DFT results

Q: What does DFT (r2SCAN) give for orthorhombic BeP₂S₆ (Fdd2)?
A: The net moment is 0.00 μB per atom.

Task: estimate the DFT (r2SCAN) result for Ga5Si (Pmma).
Answer: density 5.68 g/cm³, energy above competing phases 132 meV/atom, cohesive energy 3.01 eV/atom and states at Fermi level 0.33 per eV per atom

Task: estimate the r²SCAN+rVV10 result for rhombohedral BaTi(BO₃)₂ (R-3m).
Answer: volume 11.8 Å³ per atom
In the lab, BaTi(BO3)2 (R-3) shows a volume of 11.92 Å³/atom (diffraction).

Task: estimate the DFT (r2SCAN) result for Sc2SnO2 (I4/mmm).
Answer: energy of formation -2.68 eV per atom

Task: estimate the r²SCAN+rVV10 result for monoclinic TiWO₅ (P2₁/c).
Answer: calculated band gap 2.80 eV

Task: estimate the r²SCAN+rVV10 result for monoclinic CuMoS₂ (P2₁/m).
Answer: energy of formation -0.67 eV per atom

Task: estimate the DFT (r2SCAN) result for MoCu3 (P4/mmm).
Answer: energy of formation 0.13 eV per atom

Q: What does r²SCAN+rVV10 give for hexagonal TlAgCd₂Te₃ (10-11) (P6₃/mmc)?
A: The surface energy is 0.29 J/m².

Task: estimate the r²SCAN+rVV10 result for rhombohedral CrSiTe₃ (R-3).
Answer: energy of formation -0.33 eV per atom

Task: estimate the DFT (r2SCAN) result for TaFe3C (P4/mmm).
Answer: net moment 1.51 μB per atom

Q: What does DFT (r2SCAN) give for cubic Sc₃AlN₄ (I-43m)?
A: The volume is 10.7 Å³ per atom.

Task: estimate the DFT (r2SCAN) result for tetragonal CdZnTe₂ (I-42d).
Answer: energy of formation -0.56 eV per atom

Q: What does r²SCAN+rVV10 give for monoclinic InCr₂BS₆ (C2/m)?
A: The density is 3.73 g/cm³, the energy above competing phases is 65 meV/atom and the cohesive energy is 4.27 eV/atom.

Q: What does r²SCAN+U+rVV10 give for monoclinic W₂MoO₇ (P2₁/c)?
A: The net moment is 0.40 μB per atom.

Q: What does DFT (r2SCAN) give for tetragonal CuO (P4₂/mmc)?
A: The largest atomic moment is 0.57 μB, the magnetisation is 0.00 T and the lead of parallel spins over the best other order is -40 meV per magnetic atom.
In experiments on CuO (C2/c), the ordered moment is 0.6 μB (for Cu, approximate).

Task: estimate the DFT (r2SCAN) result for monoclinic Y₂RhSi₂ (C2/m).
Answer: calculated band gap 0.00 eV

Q: What does DFT (r2SCAN) give for orthorhombic SnGe₃O₈ (Immm)?
A: The shear modulus is 125 GPa and the Young's modulus is 319 GPa.

Task: estimate the r²SCAN+rVV10 result for AgTaSb2S6 (P21/c).
Answer: density 5.15 g/cm³, energy above competing phases 64 meV/atom and cohesive energy 4.06 eV/atom

Q: What does hybrid DFT (HSE06) give for triclinic Li₂₄Zr₆O₁₉(O₂)₅ (P1)?
A: The calculated band gap is 4.05 eV.

Q: What does DFT (r2SCAN) give for tetragonal Cu₄I₃Br (112) (I-42m)?
A: The surface energy is 0.14 J/m².

Q: What does r²SCAN+U give for monoclinic NiGaF₅ (P2₁/c)?
A: The volume is 11.1 Å³ per atom.

Task: estimate the r²SCAN+DMFT at 600 K with a fixed double counting result for cubic Mn₆GaSiC₂ (Fm-3m) (double counting: fixed, bands: r2scan, kelvin: 600).
Answer: magnetic ions' share of the states at the poorer edge of the gap by DMFT, taken as 0 if there is no gap or a wide band sets it 0.00 %

Task: estimate the DFT (r2SCAN) result for triclinic Si₃B₄ (P1).
Answer: volume 12.8 Å³ per atom

Q: What does r²SCAN+rVV10 give for orthorhombic GeIr₂O₇ (C222₁) (remark: the magnetic order is undecided)?
A: The net moment is 0.06 μB per atom.

Task: estimate the hybrid DFT (HSE06) result for ilmenite-type CaSnO₃.
Answer: energy of formation -2.30 eV per atom

Task: estimate the PET-OMat, harmonic, on a structure that the potential relaxed and DFT didn't result for Cu3GeO5 (P2/m).
Answer: lowest optical phonon at Γ (negative if imaginary) by a learned potential 11 cm⁻¹, highest phonon at Γ without the LO shift by a learned potential 813 cm⁻¹, lowest phonon among the waves that double the cell (negative if imaginary) by a learned potential 5 cm⁻¹, most imaginary phonon (negative, or 0 if there is none) by a learned potential 0 cm⁻¹, top of the phonon spectrum by a learned potential 832 cm⁻¹ and mean phonon frequency by a learned potential 337 cm⁻¹

Task: estimate the DFT (r2SCAN) result for W7Ge3 (P4/nmm).
Answer: energy of formation 0.09 eV per atom

Q: What does r²SCAN+D4 give for tetragonal Ag₂HgGeTe₄ (001) (I-42m)?
A: The ionization potential is 5.02 eV.

Q: What does PBEsol+DMFT at 600 K with a fixed double counting, paramagnetic give for orthorhombic YCoSn (Pnma) (double counting: fixed, bands: pbesol, kelvin: 600)?
A: The paramagnet's gap by DMFT is 0.0 eV, the mass enhancement by DMFT is 1.54, the electronic heat capacity coefficient γ by DMFT, per formula unit is 9.9 mJ/(mol K²), the paramagnet's largest lasting local moment along one axis by DMFT is 0.43 μB and the largest instantaneous local moment along one axis by DMFT is 1.50 μB.

Task: estimate the DFT (r2SCAN) result for tetragonal VNiC (P4₂/mmc).
Answer: net moment 0.00 μB per atom

Q: What does DFT (r2SCAN) give for triclinic Rb₄NaGeO₃(NH)(NH₂) (P-1)?
A: The net moment is 0.00 μB per atom.

Q: What does PET-MAD, harmonic, on a structure that the potential relaxed and DFT didn't give for monoclinic Mo₅Si₂ (C2/c)?
A: The lowest optical phonon at Γ (negative if imaginary) by a learned potential is 28 cm⁻¹, the highest phonon at Γ without the LO shift by a learned potential is 458 cm⁻¹, the lowest phonon among the waves that double the cell (negative if imaginary) by a learned potential is 14 cm⁻¹, the most imaginary phonon (negative, or 0 if there is none) by a learned potential is 0 cm⁻¹, the top of the phonon spectrum by a learned potential is 458 cm⁻¹ and the mean phonon frequency by a learned potential is 225 cm⁻¹.